compound	symmetry	case	theory	remark	result	measured
C15 Co2Zr	Fd-3m	spin polarisation off	PBE	-	cell length a 6.890 Å; mass density 8.494 g/cm3; avg. NN distance r_NN 2.576 Å	Co2Zr (Fd-3m): density = 8.46 g/cm³; Co2Zr (Fd-3m): a = 6.95 Å
rhombohedral Li-Al compound Li3Al2	R-3m	-	PBEsol	-	cell length a 4.441 Å; lattice parameter c 14.10 Å; mass density 1.546 g/cm3; avg. NN distance r_NN 2.724 Å; minimum distance from Li to its nearest neighbors 2.729 Å; longest center-to-vertex distance in the Li coordination polyhedron 3.230 Å	a = 4.482, c = 14.18 Å (powder X-ray diffraction)
rhombohedral Li2IrFeO4 (lithium iridium iron oxide)	R-3m	under an applied pressure of 1.5 GPa	PBE	doubtful: the run may have ended in a false, metastable or unconverged electronic or spin state	cell length a 3.005 Å; lattice parameter c 28.50 Å; mass density 7.284 g/cm3; avg. NN distance r_NN 2.069 Å; minimum distance from Fe to its nearest neighbors 2.020 Å; longest center-to-vertex distance in the Fe coordination polyhedron 2.020 Å	-
trigonal B3NP2	P3m1	[11-20] axis strained uniaxially by +1.5%	PBE	-	cell length a 3.018 Å; lattice parameter c 15.01 Å; mass density 3.011 g/cm3; avg. NN distance r_NN 1.772 Å; minimum distance from P to its nearest neighbors 1.880 Å; longest center-to-vertex distance in the P coordination polyhedron 1.975 Å	-